Q: What does HSE06 give for cristobalite-type germanium(IV) oxide (P41212)?
A: The lattice constant a is 5.097 Å, the lattice constant c is 7.215 Å, the density is 3.708 g/cm³, the mean distance to the nearest neighbour is 1.736 Å, the shortest distance from Ge to its first shell of neighbours is 1.736 Å and the longest distance from Ge to its first shell of neighbours is 1.738 Å.
Experiment gives it a = 4.99, c = 7.06 Å (α-cristobalite type). Experiment gives GeO2 (phase not stated) a density of 4.28 g/cm³.

Q: What does r²SCAN give for Au3BaSi (P4/nmm)?
A: The lattice constant a is 6.595 Å, the lattice constant c is 5.240 Å, the density is 11.02 g/cm³ and the mean distance to the nearest neighbour is 2.670 Å.
When Au3BaSi (P4/nmm) is measured, a = 6.488, c = 5.305 Å (single crystal, single-crystal X-ray diffraction).

Task: estimate the r²SCAN result for high-temperature barium metasilicate (+2.4% biaxial strain in the (001) plane).
Answer: lattice constant a 4.697 Å, lattice constant b 5.752 Å, lattice constant c 12.24 Å, density 4.288 g/cm³, mean distance to the nearest neighbour 1.818 Å and shortest distance from Ba to its first shell of neighbours 2.606 Å
As measured, BaSiO3 (P212121) has a = 4.58, b = 5.611, c = 12.431 Å (XRD, on the paper's own axes). As measured, unstrained BaSiO3 (P212121) has a density of 4.44 g/cm³.

Task: estimate the r²SCAN result for AgNiBa4O8 (Cmmm).
Answer: lattice constant a 5.753 Å, lattice constant b 13.01 Å, lattice constant c 5.751 Å, density 6.510 g/cm³, mean distance to the nearest neighbour 2.163 Å and shortest distance from Ba to its first shell of neighbours 2.633 Å

Task: estimate the r²SCAN result for SnCu5 (Cmmm) (at 12 GPa).
Answer: lattice constant a 3.740 Å, lattice constant b 10.56 Å, lattice constant c 3.724 Å, density 9.856 g/cm³, mean distance to the nearest neighbour 2.508 Å and shortest distance from Sn to its first shell of neighbours 2.611 Å

Task: estimate the PBEsol result for Ti2FeS4 (Fd-3m) (at 6 GPa).
Answer: lattice constant a 9.686 Å, density 4.090 g/cm³, mean distance to the nearest neighbour 2.210 Å, shortest distance from Fe to its first shell of neighbours 2.134 Å, longest distance from Fe to its first shell of neighbours 2.134 Å and change in volume -5.241 %
Measurements on Ti2FeS4 (heideite, C2/m) at ambient pressure find a density of 3.95 g/cm³.

Q: What does r²SCAN give for niobium diarsenide (C2/m)?
A: The lattice constant a is 9.370 Å, the lattice constant b is 3.415 Å, the lattice constant c is 7.837 Å, the density is 7.386 g/cm³, the mean distance to the nearest neighbour is 2.609 Å and the β of the conventional cell is 119.5 °.
Experiment gives NbAs2 (C2/m) a = 9.354, b = 3.381, c = 7.799 Å (on the paper's own axes) and a density of 7.41 g/cm³ (monoclinic).

Task: estimate the HSE06+D3 result for C4F6 (R-3m).
Answer: lattice constant a 7.756 Å, lattice constant c 8.025 Å, density 1.931 g/cm³, mean distance to the nearest neighbour 1.312 Å, shortest distance from F to its first shell of neighbours 1.342 Å and longest distance from F to its first shell of neighbours 1.342 Å

Q: What does HSE06 give for tetragonal tungsten bronze Nb5Li2K3O15 (P4/mbm) (-1.5% biaxial strain in the (110) plane)?
A: The lattice constant a is 12.58 Å, the lattice constant c is 3.903 Å, the density is 4.495 g/cm³, the mean distance to the nearest neighbour is 2.063 Å, the shortest distance from Li to its first shell of neighbours is 2.059 Å and the longest distance from Li to its first shell of neighbours is 2.261 Å.
Experimentally, unstrained Nb5Li2K3O15 (tungsten bronze, P4bm) has a density of 4.3 g/cm³ (single crystal).

Q: What does r²SCAN give for AgNi3Al4 (P-4m2)?
A: The lattice constant a is 3.693 Å, the lattice constant c is 7.751 Å, the density is 6.157 g/cm³, the mean distance to the nearest neighbour is 2.514 Å, the shortest distance from Ni to its first shell of neighbours is 2.498 Å and the longest distance from Ni to its first shell of neighbours is 2.866 Å.

Q: What does r²SCAN give for MoTiCN (R3m)?
A: The lattice constant a is 3.035 Å, the lattice constant c is 15.10 Å, the density is 7.026 g/cm³, the mean distance to the nearest neighbour is 2.124 Å, the shortest distance from C to its first shell of neighbours is 2.110 Å and the longest distance from C to its first shell of neighbours is 2.125 Å.

Q: What does HSE06 give for germanium(IV) selenide (I-42d) (-1% biaxial strain in the (110) plane)?
A: The lattice constant a is 6.011 Å, the lattice constant c is 9.422 Å, the density is 4.499 g/cm³, the mean distance to the nearest neighbour is 2.366 Å, the shortest distance from Ge to its first shell of neighbours is 2.366 Å and the longest distance from Ge to its first shell of neighbours is 2.367 Å.
When unstrained GeSe2 (I-42d) is measured, a = 5.731, c = 9.691 Å (powder X-ray diffraction). When unstrained GeSe2 (orthorhombic) is measured, the density is 4.345 g/cm³.

Task: estimate the PBEsol result for CrAsSiO (Pmmn) (spins parallel).
Answer: lattice constant a 3.978 Å, lattice constant b 3.978 Å, lattice constant c 8.206 Å, density 4.374 g/cm³ and mean distance to the nearest neighbour 2.247 Å

Q: What does r2SCAN+D3(BJ) give for 3R-tantalum disulphide?
A: The lattice constant a is 3.321 Å, the lattice constant c is 18.31 Å, the density is 6.982 g/cm³, the mean distance to the nearest neighbour is 2.466 Å, the shortest distance from S to its first shell of neighbours is 2.466 Å and the longest distance from S to its first shell of neighbours is 2.468 Å.
When it is measured, a = 3.32, c = 17.94 Å (3-layer polytype, powder X-ray diffraction). When TaS2 (trigonal) is measured, the density is 7.1 g/cm³ (powder, pyknometric).

Task: estimate the r²SCAN result for GaAlHgNi3 (Pmmm) (+1% biaxial strain in the (001) plane).
Answer: lattice constant a 2.965 Å, lattice constant b 5.810 Å, lattice constant c 9.114 Å, density 10.01 g/cm³, mean distance to the nearest neighbour 2.507 Å and shortest distance from Ga to its first shell of neighbours 2.438 Å

Q: What does r²SCAN give for Ru3CoW (Cm)?
A: The lattice constant a is 8.417 Å, the lattice constant b is 3.764 Å, the lattice constant c is 5.959 Å, the density is 13.52 g/cm³, the mean distance to the nearest neighbour is 2.598 Å and the β of the conventional cell is 134.7 °.

Q: What does PBEsol give for BiDyBa2O6 (Fm-3m) (at 6 GPa)?
A: The lattice constant a is 8.464 Å, the density is 8.129 g/cm³, the mean distance to the nearest neighbour is 2.278 Å, the shortest distance from Ba to its first shell of neighbours is 2.993 Å, the longest distance from Ba to its first shell of neighbours is 2.993 Å and the change in volume is -4.242 %.
Experiment gives BiDyBa2O6 (Fm-3m) at ambient pressure a = 8.583 Å (diffraction).

Q: What does r²SCAN give for SnPb2S2Te (P-3m1)?
A: The lattice constant a is 4.319 Å, the lattice constant c is 10.56 Å, the density is 7.055 g/cm³ and the mean distance to the nearest neighbour is 3.012 Å.

Task: estimate the HSE06 result for CZSiS (Pc) (-1% uniaxial strain along [100]).
Answer: lattice constant a 6.082 Å, lattice constant b 6.424 Å, lattice constant c 9.623 Å, density 3.973 g/cm³, mean distance to the nearest neighbour 2.201 Å and shortest distance from Cu to its first shell of neighbours 2.300 Å
As measured, Cu2ZnSiS4 (Pc) has a = 6.134 Å (synchrotron powder X-ray diffraction, on the paper's own axes). As measured, unstrained Cu2ZnSiS4 (orthorhombic wurtz-stannite, Pmn21) has a density of 3.97 g/cm³ (calculated from X-ray cell).

Q: What does HSE06 give for Ga3Al5N8 (C222) (+1.5% uniaxial strain along [100])?
A: The lattice constant a is 5.887 Å, the lattice constant b is 8.156 Å, the lattice constant c is 5.813 Å, the density is 5.427 g/cm³, the mean distance to the nearest neighbour is 2.018 Å and the shortest distance from Ga to its first shell of neighbours is 2.064 Å.

Task: estimate the PBEsol result for Ni2PtFe2Mn (P4mm) (remark: doubtful).
Answer: lattice constant a 2.617 Å, lattice constant c 10.46 Å, density 11.11 g/cm³, mean distance to the nearest neighbour 2.504 Å, shortest distance from Pt to its first shell of neighbours 2.617 Å and longest distance from Pt to its first shell of neighbours 2.682 Å

Q: What does r²SCAN give for Ni2ZrGe (P63/mmc)?
A: The lattice constant a is 4.029 Å, the lattice constant c is 8.104 Å, the density is 8.198 g/cm³ and the mean distance to the nearest neighbour is 2.490 Å.

Task: estimate the r²SCAN result for PdPtHf4 (P4/mmm) (-0.75% biaxial strain in the (001) plane).
Answer: lattice constant a 3.258 Å, lattice constant c 10.78 Å, density 14.73 g/cm³, mean distance to the nearest neighbour 2.862 Å, shortest distance from Hf to its first shell of neighbours 2.853 Å and longest distance from Hf to its first shell of neighbours 3.706 Å

Q: What does PBEsol give for monoclinic WO3 (P21/c) (+1% biaxial strain in the (010) plane)?
A: The lattice constant a is 7.719 Å, the lattice constant b is 7.484 Å, the lattice constant c is 10.89 Å, the density is 6.913 g/cm³, the mean distance to the nearest neighbour is 1.801 Å and the shortest distance from W to its first shell of neighbours is 1.781 Å.
In experiments on WO3 (monoclinic, P21/c), a = 7.297, b = 7.528, c = 7.68 Å (powder, P21/n setting, XRD Rietveld refinement, on the paper's own axes). In experiments on unstrained WO3 (monoclinic, P21/c), the density is 7.2 g/cm³.